Calculated properties

Crystal, Space group, System, Functional, Remark, Computed smallest direct gap [eV], lab value
ordered In0.5Sc0.5N, P3m1, "uniaxially strained by +2% along [1-100], zero transverse strain", GW (G₀W₀@LDA), -, 2.135, -
cubic perovskite BaTiO3, -, +2% axial strain in the [001] direction, GW (G₀W₀@PBE), -, 3.127, "unstrained BaTiO3 (Pm-3m): band gap = 3.41 eV (thermal gap from high-temperature equilibrium conductivity (above 600 C), conductivity minimum vs PO2)"
sphalerite-type CdTe, -, at 4 GPa, HSE06@PBE, -, 1.724, "CdTe (F-43m) at ambient pressure: band gap = 1.4 eV (298 K, direct)"
ordered GaP0.5Sb0.5, P-4m2, in the Ga2AsSb lattice, HSE06 hybrid DFT, -, 0.648, -
ordered Zr0.75Hf0.25O2, Pmmm, -, DFT-LDA, -, 3.231, -
HfSn2SiO8, Pmmm, (001) plane strained biaxially by +2%, HSE06@PBE, -, 3.201, -
Mo2S3Se, P3m1, +3.6% uniaxial strain along [11-20], GFN1-xTB (tight binding), doubtful: it relaxed to a cell whose proportions differ from the given one's by over 8%, 0.801, -
BiSbSeTe2, -, freestanding sheet, r2SCAN meta-GGA, -, 1.236, -
WSeTe, -, sheet, HSE06 hybrid DFT, -, 2.020, -
K2PbSnBr6, P4/mmm, -, B3LYP, -, 1.893, -
MgTe, F-43m, at 3 GPa, PBE+D3, -, 2.816, MgTe (F-43m) at ambient pressure: band gap = 3.5 eV (quoted in the Experimental column of Table 1)
InB2N3, Cmcm, -, HSE06@PBE, -, 2.039, -